DFT results

Formula, Symmetry, System, Theory, Result, experimental value
orthorhombic Pt3Rb2S4, Fmmm, -, HSE06, calculated Eg (direct) 2.58 eV, -
orthorhombic potassium cadmium fluoride, Pnma, -, r²SCAN+rVV10, calculated Eg (direct) 4.07 eV, -
AgInS2, P-4m2, -, r²SCAN, calculated Eg (direct) 0.65 eV, "AgInS2 (chalcopyrite, I-42d): band gap 1.9 eV (298 K, low-temperature form)"
tetragonal BaBrCl (barium bromide chloride), P4/nmm, -, r²SCAN, calculated Eg (direct) 5.23 eV, -
sulvanite-type copper tantalum selenide, -, -, HSE06, calculated Eg (direct) 3.02 eV, -
defect chalcopyrite Al2CdTe4, -, -, HSE06+D3, calculated Eg (direct) 2.67 eV; volumetric mass density 5.23 g/cm^3; decomposition energy (negative if stable) -25 meV atom⁻¹, "density 5.1 g/cm³ (defect chalcopyrite, structure uncertain)"
Na3ScF6, R3, -, r²SCAN, calculated Eg (direct) 7.86 eV, -
orthorhombic BOF (boron oxyfluoride), Pca21, -, r²SCAN, calculated Eg (direct) 9.88 eV, -
Mg(IO3)2, P21, -, HSE06, calculated Eg (direct) 5.02 eV, -
monoclinic BCa2F7, C2/m, -, HSE06, calculated Eg (direct) 9.27 eV, -
orthorhombic Sc2Se4Sn, Pnma, -, HSE06, calculated Eg (direct) 1.75 eV, -
PbMgGe2Cl14, P-31c, -, HSE06, calculated Eg (direct) 2.94 eV, -
orthorhombic PbBiO2Br (lead bismuth oxybromide), Cmcm, -, HSE06+D3, calculated Eg (direct) 3.02 eV; volumetric mass density 8.90 g/cm^3; decomposition energy (negative if stable) -73 meV atom⁻¹, "PbBiO2Br (alloy, I4/mmm): band gap 2.3 eV (absorption edge in diffuse reflectance at ambient pressure)"
rhombohedral AlNaO6Ti2, R-3, -, HSE06, calculated Eg (direct) 5.01 eV, -
trigonal BiCl3 (bismuth chloride), P-3, -, HSE06+D3, calculated Eg (direct) 4.90 eV; volumetric mass density 5.00 g/cm^3, BiCl3 (Pna21): density 4.75 g/cm³ (printed as specific gravity)
rock-salt CrN, Fm-3m, -, HSE06, calculated Eg (direct) 1.88 eV; volumetric mass density 6.17 g/cm^3, "density 6.1 g/cm³ (NaCl type, X-ray density, X-ray powder diffraction)"
tetragonal KNa5O3, P4/nmm, -, r²SCAN, calculated Eg (direct) 2.38 eV, -
hexagonal CsIO6Sb4, P6/mmm, -, HSE06+D3, calculated Eg (direct) 3.51 eV; volumetric mass density 5.15 g/cm^3, -
alpha-zirconium nitride chloride, -, -, HSE06, calculated Eg (direct) 2.89 eV, "ZrNCl (R-3m): smallest direct gap 3.4 eV (at an unstated temperature, by optical absorption)"
cubic Li3AlN2 (lithium aluminum nitride), Ia-3, -, HSE06, calculated Eg (direct) 4.15 eV, band gap 4.4 eV (direct)
half-Heusler LuPtSb, -, -, HSE06, calculated Eg (direct) 0.42 eV, -
KTl2InCl4, I4/mmm, -, HSE06, calculated Eg (direct) 1.99 eV, -
SrSnS2, P21/m, -, HSE06, calculated Eg (direct) 0.67 eV, -
beta-lithium orthotantalate, C2/c, -, HSE06, calculated Eg (direct) 6.29 eV, smallest direct gap 4.85 eV (diffuse reflectance)
delafossite AgScO2, R-3m, -, HSE06, calculated Eg (direct) 4.16 eV, -
rhombohedral CuIP2Y2, R3m, -, r²SCAN+rVV10, calculated Eg (direct) 1.24 eV, -
orthorhombic CdF6Pb2, Immm, -, r²SCAN, calculated Eg (direct) 4.52 eV, -
orthorhombic AlAs5Ga4, Cmc21, -, HSE06, calculated Eg (direct) 1.68 eV, "Al0.2Ga0.8As (alloy, F-43m): band gap 1.7 eV (film, host layers of quantum well solar cell)"
cubic Cl2Hg3Te2, I213, -, HSE06, calculated Eg (direct) 2.87 eV, "smallest direct gap 2.82 eV (295 K, absorption edge)"
monoclinic Na5C2H3Cl5, P2/m, treated as non-magnetic, r²SCAN, calculated Eg (direct) 5.43 eV, -
rhombohedral N2PuSr, R-3m, -, r²SCAN, calculated Eg (direct) 0.33 eV, -
tetragonal MgIn2Se4 (magnesium indium selenide), I-4, -, HSE06+D3, calculated Eg (direct) 2.34 eV; volumetric mass density 5.00 g/cm^3; decomposition energy (negative if stable) 14 meV atom⁻¹, -